{"formula": "zircon GdVO4", "lab value": "a = 7.18, c = 6.3 Å (ZrSiO4 type), density 5.48 g/cm³ (zircon, single crystal)", "xc": "DFT-PBEsol", "lattice constant a [Å]": 7.187, "lattice constant c [Å]": 6.293, "density [g/cm³]": 5.562, "mean distance to the nearest neighbour [Å]": 1.811}
{"formula": "Mg2ScWS3O3", "sg": "#1", "xc": "DFT-r2SCAN", "lattice constant a [Å]": 5.670, "lattice constant b [Å]": 5.760, "lattice constant c [Å]": 6.126, "density [g/cm³]": 4.434, "mean distance to the nearest neighbour [Å]": 2.082}
{"formula": "CaCu2Zn2", "sg": "#139", "xc": "DFT-r2SCAN", "lattice constant a [Å]": 4.045, "lattice constant c [Å]": 10.53, "density [g/cm³]": 5.742, "mean distance to the nearest neighbour [Å]": 2.568}
{"formula": "AlBP2", "sg": "#156", "case": "ε_[11-20] = +1%, uniaxial", "xc": "DFT-r2SCAN", "lattice constant a [Å]": 3.511, "lattice constant c [Å]": 5.981, "density [g/cm³]": 2.578, "mean distance to the nearest neighbour [Å]": 2.087, "shortest distance from Al to its first shell of neighbours [Å]": 2.262, "longest distance from Al to its first shell of neighbours [Å]": 2.374}
{"formula": "3R-TaS2", "case": "biaxially strained by -1% in the (0001) plane", "lab value": "unstrained TaS2 (3-layer polytype, R3m): a = 3.32, c = 17.94 Å (powder X-ray diffraction); unstrained TaS2 (phase not stated): density 6.86 g/cm³", "xc": "r2SCAN+D3(BJ)", "lattice constant a [Å]": 3.286, "lattice constant c [Å]": 18.36, "density [g/cm³]": 7.112, "mean distance to the nearest neighbour [Å]": 2.457, "shortest distance from S to its first shell of neighbours [Å]": 2.456, "longest distance from S to its first shell of neighbours [Å]": 2.458}
{"formula": "Ga5N2As2Sb", "sg": "#160", "xc": "DFT-r2SCAN", "lattice constant a [Å]": 3.754, "lattice constant c [Å]": 46.64, "density [g/cm³]": 5.674, "mean distance to the nearest neighbour [Å]": 2.200}
{"formula": "Sc6Al2O", "sg": "#225", "xc": "DFT-r2SCAN", "lattice constant a [Å]": 8.828, "density [g/cm³]": 3.279, "mean distance to the nearest neighbour [Å]": 2.395}
{"formula": "MgCdSTe", "sg": "#156", "xc": "DFT-r2SCAN", "lattice constant a [Å]": 4.359, "lattice constant c [Å]": 7.075, "density [g/cm³]": 4.228, "mean distance to the nearest neighbour [Å]": 2.558, "mean distance from Mg to its 4 nearest neighbours [Å]": 2.663}
{"formula": "TiMo2Pt", "sg": "#40", "xc": "DFT-r2SCAN", "lattice constant a [Å]": 4.988, "lattice constant b [Å]": 7.121, "lattice constant c [Å]": 7.005, "density [g/cm³]": 11.61, "mean distance to the nearest neighbour [Å]": 2.537}
{"formula": "CaRh3GaGe", "sg": "#187", "xc": "DFT-r2SCAN", "lattice constant a [Å]": 5.649, "lattice constant c [Å]": 3.708, "density [g/cm³]": 7.957, "mean distance to the nearest neighbour [Å]": 2.598}
{"formula": "TbRu2B2", "sg": "#139", "xc": "DFT-PBEsol", "lattice constant a [Å]": 3.884, "lattice constant c [Å]": 9.192, "density [g/cm³]": 9.168, "mean distance to the nearest neighbour [Å]": 2.293, "shortest distance from Tb to its first shell of neighbours [Å]": 3.009, "longest distance from Tb to its first shell of neighbours [Å]": 3.133}
{"formula": "Ga3PSb2", "sg": "#156", "xc": "DFT-r2SCAN", "lattice constant a [Å]": 4.183, "lattice constant c [Å]": 10.26, "density [g/cm³]": 5.168, "mean distance to the nearest neighbour [Å]": 2.504}
{"formula": "L12 Fe3Pt", "lab value": "a = 3.72 Å", "xc": "DFT-r2SCAN", "lattice constant a [Å]": 3.745, "density [g/cm³]": 11.47, "mean distance to the nearest neighbour [Å]": 2.648, "shortest distance from Pt to its first shell of neighbours [Å]": 2.648, "longest distance from Pt to its first shell of neighbours [Å]": 2.648}
{"formula": "HfScAu8Zn2", "sg": "#2", "case": "at p = 3 GPa", "xc": "DFT-r2SCAN", "lattice constant a [Å]": 4.975, "lattice constant b [Å]": 6.935, "lattice constant c [Å]": 7.072, "density [g/cm³]": 15.62, "mean distance to the nearest neighbour [Å]": 2.754, "shortest distance from Zn to its first shell of neighbours [Å]": 2.679}
{"formula": "In3Al2PSb4", "sg": "#160", "case": "biaxially strained by +2% in the (0001) plane", "xc": "DFT-r2SCAN", "lattice constant a [Å]": 4.527, "lattice constant c [Å]": 53.69, "density [g/cm³]": 4.791, "mean distance to the nearest neighbour [Å]": 2.665, "shortest distance from P to its first shell of neighbours [Å]": 2.365, "longest distance from P to its first shell of neighbours [Å]": 2.708}
{"formula": "AuCd-type MoPt", "case": "ε_[001] = -1%, uniaxial", "lab value": "MoPt (Pmma): a = 4.475, b = 2.729, c = 4.914 Å (on the paper's own axes); unstrained MoPt (phase not stated): density 15.7 g/cm³ (approximate)", "xc": "DFT-r2SCAN", "lattice constant a [Å]": 4.487, "lattice constant b [Å]": 2.736, "lattice constant c [Å]": 4.905, "density [g/cm³]": 16.05, "mean distance to the nearest neighbour [Å]": 2.736, "shortest distance from Mo to its first shell of neighbours [Å]": 2.736}
{"formula": "WReS3Te", "sg": "#156", "xc": "r2SCAN+D3(BJ)", "lattice constant a [Å]": 3.195, "lattice constant c [Å]": 13.06, "density [g/cm³]": 8.540, "mean distance to the nearest neighbour [Å]": 2.452, "shortest distance from S to its first shell of neighbours [Å]": 2.346, "longest distance from S to its first shell of neighbours [Å]": 2.411}
{"formula": "SrClBr", "sg": "#11", "xc": "DFT-r2SCAN", "lattice constant a [Å]": 5.826, "lattice constant b [Å]": 4.659, "lattice constant c [Å]": 7.597, "density [g/cm³]": 3.419, "mean distance to the nearest neighbour [Å]": 2.984, "mean distance from Sr to its 7 nearest neighbours [Å]": 3.060}
{"formula": "pseudobrookite-type Al2TiO5", "case": "ε_[010] = -2.4%, uniaxial", "lab value": "Al2TiO5 (orthorhombic pseudobrookite type, Cmcm): a = 3.593, b = 9.431, c = 9.637 Å (powder, 300 K, Cmcm setting, time-of-flight neutron diffraction, on the paper's own axes); unstrained Al2TiO5 (Cmcm): density 3.68 g/cm³ (theoretical full density)", "xc": "DFT-r2SCAN", "lattice constant a [Å]": 3.623, "lattice constant b [Å]": 9.123, "lattice constant c [Å]": 9.696, "density [g/cm³]": 3.769, "mean distance to the nearest neighbour [Å]": 1.838, "shortest distance from O to its first shell of neighbours [Å]": 1.806}
{"formula": "Y2Sc2AlN5", "sg": "R3m", "xc": "DFT-HSE06", "lattice constant a [Å]": 3.240, "lattice constant c [Å]": 39.43, "density [g/cm³]": 5.070, "mean distance to the nearest neighbour [Å]": 2.267, "shortest distance from Sc to its first shell of neighbours [Å]": 2.258, "longest distance from Sc to its first shell of neighbours [Å]": 2.275}
{"formula": "SnSiO4", "sg": "Cmmm", "case": "at 10 GPa", "xc": "DFT-r2SCAN", "lattice constant a [Å]": 6.183, "lattice constant b [Å]": 6.334, "lattice constant c [Å]": 2.922, "density [g/cm³]": 6.118, "mean distance to the nearest neighbour [Å]": 1.812, "shortest distance from O to its first shell of neighbours [Å]": 1.728}
{"formula": "rock-salt VC", "sg": "Fm-3m", "lab value": "a = 4.165 Å (B1), density 5.649 g/cm³ (cubic)", "xc": "DFT-PBEsol", "lattice constant a [Å]": 4.116, "density [g/cm³]": 5.997, "mean distance to the nearest neighbour [Å]": 2.058, "shortest distance from V to its first shell of neighbours [Å]": 2.058, "longest distance from V to its first shell of neighbours [Å]": 2.058}
{"formula": "Ga3NAs2", "sg": "P3m1", "case": "at 6 GPa", "xc": "DFT-PBEsol", "lattice constant a [Å]": 3.656, "lattice constant c [Å]": 9.107, "density [g/cm³]": 5.875, "mean distance to the nearest neighbour [Å]": 2.164, "shortest distance from As to its first shell of neighbours [Å]": 2.321, "longest distance from As to its first shell of neighbours [Å]": 2.399}
{"formula": "MoP", "sg": "#63", "lab value": "MoP (P-6m2): density 7.34 g/cm³", "xc": "DFT-r2SCAN", "lattice constant a [Å]": 3.145, "lattice constant b [Å]": 8.499, "lattice constant c [Å]": 4.188, "density [g/cm³]": 7.531, "mean distance to the nearest neighbour [Å]": 2.394}
{"formula": "Pd2InAl2", "sg": "#12", "xc": "DFT-r2SCAN", "lattice constant a [Å]": 7.631, "lattice constant b [Å]": 4.405, "lattice constant c [Å]": 5.186, "density [g/cm³]": 7.270, "mean distance to the nearest neighbour [Å]": 2.522, "mean distance from In to its 6 nearest neighbours [Å]": 2.691}
{"formula": "In3PAs2", "sg": "#44", "xc": "DFT-r2SCAN", "lattice constant a [Å]": 4.273, "lattice constant b [Å]": 12.81, "lattice constant c [Å]": 6.036, "density [g/cm³]": 5.278, "mean distance to the nearest neighbour [Å]": 2.589}
{"formula": "ZrSeTe", "sg": "#156", "xc": "r2SCAN+D3(BJ)", "lattice constant a [Å]": 3.886, "lattice constant c [Å]": 6.481, "density [g/cm³]": 5.836, "mean distance to the nearest neighbour [Å]": 2.759, "mean distance from Zr to its 6 nearest neighbours [Å]": 2.797}
{"formula": "Mg4IrCu", "sg": "I422", "case": "at 10 GPa", "xc": "DFT-r2SCAN", "lattice constant a [Å]": 6.101, "lattice constant c [Å]": 5.200, "density [g/cm³]": 6.057, "mean distance to the nearest neighbour [Å]": 2.607, "shortest distance from Mg to its first shell of neighbours [Å]": 2.610, "longest distance from Mg to its first shell of neighbours [Å]": 3.330}
{"formula": "half-Heusler LuNiSb", "sg": "F-43m", "lab value": "a = 6.226 Å (295 K, powder X-ray diffraction)", "xc": "DFT-PBEsol", "lattice constant a [Å]": 6.184, "density [g/cm³]": 9.983, "mean distance to the nearest neighbour [Å]": 2.678}
{"formula": "CdIn2GeSbAs3", "sg": "#8", "case": "ε_[010] = -0.75%, uniaxial", "xc": "DFT-r2SCAN", "lattice constant a [Å]": 8.711, "lattice constant b [Å]": 8.652, "lattice constant c [Å]": 7.389, "density [g/cm³]": 5.578, "mean distance to the nearest neighbour [Å]": 2.547, "shortest distance from Sb to its first shell of neighbours [Å]": 2.628}
{"formula": "MgHgGe2As4", "sg": "#82", "case": "ε_[001] = +1.2%, uniaxial", "xc": "DFT-r2SCAN", "lattice constant a [Å]": 5.938, "lattice constant c [Å]": 11.37, "density [g/cm³]": 5.547, "mean distance to the nearest neighbour [Å]": 2.492, "shortest distance from As to its first shell of neighbours [Å]": 2.446, "longest distance from As to its first shell of neighbours [Å]": 2.654}
{"formula": "ZrGeO4", "sg": "#65", "case": "ε_[100] = -2.25%, uniaxial", "xc": "DFT-r2SCAN", "lattice constant a [Å]": 6.382, "lattice constant b [Å]": 6.673, "lattice constant c [Å]": 3.104, "density [g/cm³]": 5.725, "mean distance to the nearest neighbour [Å]": 1.922, "shortest distance from O to its first shell of neighbours [Å]": 1.842}